Computed values

## Cu6ZrHf in Pmm2, Au substitutional on Cu (site 3 of 4), 1 in 24
PBEsol results
density of states within about 0.4 eV of the Fermi level: 0.472 states/eV per atom

## cesium tin(IV) chloride (Cs2SnCl6) in P-3m1, (10-10) surface plane, 18.7 Å film
vdW-DF2 results
theoretical smallest direct gap: 2.693 eV
expt.: bulk Cs2SnCl6 (cubic vacancy-ordered double perovskite, Fm-3m): optical gap = 3.97 eV (powder, UV-visible reflectance/absorption)

## Ti2WMoTe8 in Pmm2
LDA results
density of states within about 0.4 eV of the Fermi level: 0.765 states/eV per atom

## Ru5NbTa2Ti2 in P4/mmm, Ag substitutional on Ru (13-fold site), 1 in 20
PBEsol results
density of states within about 0.4 eV of the Fermi level: 0.618 states/eV per atom

## PdSe2 in Pa-3, (010) surface, 12.0 Å film
PBEsol results
mean distance to the nearest neighbour: 2.460 Å
distance between the film's outermost nuclei: 10.81 Å
shortest distance between two atoms: 2.403 Å

## Al2Mn3B2 (100) in Cmmm, 5.7 Å film
HSE06 results
remark: doubtful: the cells may differ in a second way, such as a distortion that only some of them made, so their differences needn't come from the stated change
largest spin moment on one atom: 4.001 μB

## HfSeHBr in R3m, 2D sheet, 1 layer
rev-vdW-DF2 results
remark: doubtful
electron affinity: 4.14 eV

## B2 PtSc (110) in Pm-3m, 13.8 Å film
r2SCAN results
work function: 3.61 eV

## TaHfSe2Te2 in P2/m
r2SCAN+D3(BJ) results
energy of formation: -0.93 eV per atom

## TaNbMoP3 in Cm, neutral P vacancy (next to 2 Mo, 1 Nb and 3 Ta), 36-atom cell
r2SCAN+SOC results
density of states within about 0.4 eV of the Fermi level: 0.422 states/eV per atom

## ZrAuAl2 in P4/mmm, Zn substituting for Al, 1 in 16
r2SCAN results
lattice constant a: 4.174 Å
lattice constant c: 3.989 Å
mean distance from the doped site to its 12 nearest neighbours: 2.906 Å
change in volume per atom: -0.075 %

## Bi2MgCaRb2 in P-4m2, neutral antisite Ca on the Rb sublattice, 24-atom cell, from the pure elements
vdW-DF-cx results
remark: doubtful: it includes the strain energy of another functional's geometry
defect formation energy: 0.69 eV